Calculated properties

LDA predicts that rocksalt YN (1 1 0) [No. 225] (6.9-Å-thick slab) (remark: doubtful: it includes the strain energy of another functional's geometry) has a surface energy σ of 2.27 J/m^2.
r²SCAN gives TiMoC2 (11-20) [No. 187] (3.6-Å-thick slab) a work function Φ of 3.96 eV.
PBEsol gives a P_Si center (site 7 of 13) in ordered Ge0.1875Si0.8125 [No. 8] (x_P = 3.85%) a theoretical E_gap (HOMO-LUMO) of 0.000 eV.
PBE predicts that VTiO4 (0 1 0) [No. 65] (13.2-Å-thick slab) has a surface energy σ of 0.21 J/m^2.
WC predicts that a neutral La vacancy in LaAlH6 [R-3m] (64-atom cell, from the pure elements) (remark: doubtful: it includes the strain energy of another functional's geometry) has a formation enthalpy of 10.02 eV.
MACE-MPA-0 (machine-learned potential) predicts that Ni2LuB2C (1 0 0) [No. 139] (5.1-Å-thick slab) has a surface energy σ of 2.08 J/m^2.
WC gives Ga2NP (11-20) [No. 156] (3.5-Å-thick slab) an ionization potential (IP) of 5.50 eV.
MACE-MPA-0 (machine-learned potential) gives a neutral v_As center (site 3 of 6) in ScBAs2 [No. 8] (36 atoms per supercell, pure elements as reference) a formation enthalpy of 2.08 eV.
r²SCAN gives a neutral v_O center (site 1 of 2) in SrSO3 [No. 11] (30 atoms per supercell, pure elements as reference) a formation enthalpy of 3.71 eV.
PBE gives a La_Ca center in ordered Ca0.5Sr0.5F2 [No. 166] (on 1 of 4 sublattice sites) (remark: doubtful) a total spin magnetic moment of the cell of 0.221 Bohr magnetons and a largest single-site spin moment (m_max) of 0.123 Bohr magnetons.
PBE0 predicts that In2SbAs [P-4m2] has a theoretical band gap Eg of 0.00 eV. Measurements on InAs0.50Sb0.50 (alloy, zinc blende, F-43m) find a band gap of 0.11 eV (film, 5 K, magneto-infrared transmission).
PBE predicts that the (10-10) surface of MoC [P63/mmc] (7.6 Å film) has a surface energy σ of 2.17 J/m^2.
r²SCAN predicts that a Ni_Cu center in CuMgP [No. 62] (on 1 of 8 sublattice sites) has a theoretical E_gap (HOMO-LUMO) of 0.000 eV.
PBE predicts that a neutral S_i center in Zr2CS MAX phase (32 atoms/cell) has a density of states N(E) averaged over approximately EF ± 0.4 eV of 0.258 states/eV per atom.
PBEsol predicts that Pd2CaAs2 (1 0 0) [No. 139] (8.6-Å-thick slab) has a mean nearest-neighbour distance of 2.572 Å, a film thickness t from the outermost nuclear positions of 6.926 Å and a minimum atomic pair distance r_min of 2.428 Å.
PBE predicts that GaLiHf (11-20) [No. 187] (6.6-Å-thick slab) has a work function Φ of 3.97 eV.
PBE gives the (110) surface of KIn3 [Fm-3m] (8.0 Å film) (remark: doubtful) a density of states N(E) averaged over approximately EF ± 0.2 eV of 0.431 states/eV per atom.
r²SCAN predicts that Bi3ScO4Se2 [No. 38] (remark: doubtful: it includes the strain energy of another functional's geometry) has a mixing enthalpy with respect to I4/mmm Bi2O2Se and I4/mmm Sc2O2Se of 27.88 meV per atom.
MACE-MPA-0 (machine-learned potential) gives ilmenite NbNaO3 (10-11) (17.7-Å-thick slab) a surface energy σ of 0.61 J/m^2.
PBEsol predicts that AlLiS2 (11-20) [No. 160] (5.6-Å-thick slab) has an ionization potential (IP) of 6.17 eV.
PET-MAD-S 1.6 (machine-learned potential) predicts that a neutral v_Si center (8-fold site) in Ba3Si4 [No. 136] (28-atom supercell, Ba-rich conditions) has a formation enthalpy of 0.19 eV.
PBEsol predicts that ordered Ga0.5Al0.5P0.5Sb0.5 (11-20) [No. 160] (6.1-Å-thick slab) has a theoretical band gap Eg of 0.00 eV.
revTPSS predicts that a neutral v_Sc center (site 1 of 2) in Sc2AsPO8 [No. 119] (36 atoms/cell) has a total spin magnetic moment of the cell of 2.995 Bohr magnetons and a largest single-site spin moment (m_max) of 0.401 Bohr magnetons.
PBE gives a (11-20) film of LaCuO2 (about 8 Å thick, with Y for the outermost La) an E_vac − E_CBM of 2.13 eV.
LDA predicts that an ultrathin sheet of SnPbO2 [No. 99] (3L) (remark: doubtful) has an ionization potential (IP) of 5.65 eV.
r²SCAN predicts that the (100) surface of Al3PAs2 [I-4m2] (8.0 Å film) has a theoretical lowest direct bandgap of 1.993 eV.
PBE predicts that c-Si (1 1 1) (hydrogen-terminated film, 9.4 Å thick) has an E_vac − E_CBM of 3.69 eV.
PBEsol gives HfCaSrGeO6 [No. 216] a mass per unit volume of 6.566 g/cm^3, a mean nearest-neighbour distance of 2.075 Å, an a-axis length of 7.831 Å, an average bond length from Sr to its 12 closest atoms of 2.770 Å and an average bond length from Ca to its 12 closest atoms of 2.770 Å.
LDA gives face-centered cubic Ag (1 1 0) (11.7-Å-thick slab) a density of states N(E) averaged over approximately EF ± 0.2 eV of 0.336 states/eV per atom.
PBEsol gives ordered AlAs0.875P0.125 [No. 156] a hole eff. mass (directional harmonic avg.) of 0.298 m0 and a mixing enthalpy with respect to P63mc AlAs and P63mc AlP of 2.317 meV per atom.
PBEsol predicts that Co2Cu3 [Immm] has an E_f of 0.17 eV per atom.
r²SCAN predicts that NaCl-type ScP (0 0 1) (15.9-Å-thick slab) (remark: doubtful: it includes the strain energy of another functional's geometry) has a surface energy σ of 0.83 J/m^2.